r2SCAN+rVV10 gives CdHg4S2Se3 (Imm2, No. 44) a calculated band gap Eg of 0.00 eV.
vdW-DF3-opt1 predicts that C10H8N2 (P21/c, No. 14) has a calculated band gap Eg of 3.09 eV.
DFT (r2SCAN) gives CuAlTe2 (Pmm2) a calculated band gap Eg of 1.13 eV. When CuAlTe2 (I-42d) is measured, the band gap is 2.18 eV (single crystal, 80 K, absorption edge from transmission and reflection).
hybrid DFT (HSE06) gives Li2ZnGeS4 (Pmn21) a calculated band gap Eg of 3.50 eV. As measured, Li2ZnGeS4 (β, monoclinic, Pc) has a band gap of 3.49 eV.
DFT (r2SCAN) gives CoSc2O (R-3m, No. 166) (-3% uniaxial strain along [0001], other dimensions held) a calculated band gap Eg of 0.00 eV.
HSEsol predicts that Ag6Si2O7 (P2/c) has a calculated band gap Eg of 1.37 eV.
DFT (r2SCAN) predicts that Pd2Ge3Si (Aem2, No. 39) has a calculated band gap Eg of 0.00 eV.
hybrid DFT (HSE06) predicts that Cs2NaVClF5 (I4mm) (spins ferromagnetic) has a calculated band gap Eg of 3.61 eV.
hybrid DFT (HSE06) predicts that Ca2TiO4 (P4122, No. 91) (+1.5% uniaxial strain along [001]) has a calculated band gap Eg of 4.92 eV.
BEEF-vdW gives SrHg2InBi (C2/m, No. 12) (-1% biaxial strain in the (010) plane) a calculated band gap Eg of 0.00 eV.
hybrid DFT (HSE06) gives Y3Pd2In3 (P-62m, No. 189) (-2.4% biaxial strain in the (0001) plane, other dimensions held) a calculated band gap Eg of 0.00 eV.
hybrid DFT (HSE06) predicts that K2TaNbO6 (Imm2, No. 44) has a calculated band gap Eg of 3.51 eV. Experimentally, KTa0.5Nb0.5O3 (alloy) has a band gap of 3.6 eV.
HSE12+SOC predicts that ζ-V4C3 has a calculated band gap Eg of 0.00 eV.
HSE06@PBE gives SnO2 (Fd-3m, No. 227) (+3% shear strain between [110] and [001]) a calculated band gap Eg of 3.56 eV. Experiment gives unstrained SnO2 (phase not stated) a band gap of 3.5 eV (before swift heavy ion irradiation).
hybrid DFT (HSE06) gives AgCuHgSnTe4 (I-4, No. 82) (-3% uniaxial strain along [100]) a calculated band gap Eg of 0.21 eV.
DD-r2SCANH gives Sr3Pb5O8 (I4mm, No. 107) (on the lattice of Ba3Pb5O8) a calculated band gap Eg of 2.93 eV.
r2SCAN+rVV10+SOC gives C4H6N2Te2Pb (Pmmn) (at 1 GPa) a calculated band gap Eg of 1.78 eV.
DFT (r2SCAN) predicts that Mg4Ta2O9 (P321) has a calculated band gap Eg of 1.41 eV.
hybrid DFT (HSE06) predicts that Cu4ZnCdSn2S8 (C2, No. 5) (+2% biaxial strain in the (001) plane) has a calculated band gap Eg of 1.28 eV.
GFN1-xTB (tight binding) predicts that 21H-SiC (-1.5% biaxial strain in the (0001) plane) has a calculated band gap Eg of 1.99 eV. Experiment gives unstrained SiC (phase not stated) a band gap of 3.0 eV (indirect).
DD-r2SCANH gives MgSiN2 (Cm) (on the lattice of MgGeN2) a calculated band gap Eg of 4.18 eV. In the lab, unstrained MgSiN2 (Pna21) shows a band gap of 5.6 eV (X-ray emission and absorption).
HSE12 predicts that Bi7SbSe12 (Pm, No. 6) has a calculated band gap Eg of 1.70 eV.
SCAN gives SiGeS4 (I-4, No. 82) a calculated band gap Eg of 2.86 eV.
HISS gives Ta6S (P-1, No. 2) a calculated band gap Eg of 0.00 eV.
HSE03 gives chalcopyrite AgAlSe2 a calculated band gap Eg of 2.12 eV. In experiments on it, the band gap is 2.55 eV.
mBEEF predicts that Sn6H18F2N2Pd (C2/m) has a calculated band gap Eg of 2.61 eV.
HSEsol predicts that NiPd5Si3 (I-4m2, No. 119) has a calculated band gap Eg of 0.00 eV.
r2SCAN+rVV10 predicts that KLaHf2O6 (Amm2, No. 38) has a calculated band gap Eg of 4.07 eV.
hybrid DFT (HSE06) predicts that Tl2VSCl5 (I4mm, No. 107) (on the lattice of Tl2TaSCl5) has a calculated band gap Eg of 2.08 eV.
hybrid DFT (HSE06) gives Cu2Sb-type MnAlGe (+1% uniaxial strain along [100]) a calculated band gap Eg of 0.00 eV. Measurements on unstrained MnAlGe (P4/nmm) find a band gap of 0 eV (metallic, no gap).
MS-B86bl gives Zr3TiS8 (R-3m, No. 166) (at 1 GPa) a calculated band gap Eg of 0.58 eV.
sX-LDA predicts that GdAlH6 (R-3m, No. 166) has a calculated band gap Eg of 2.36 eV.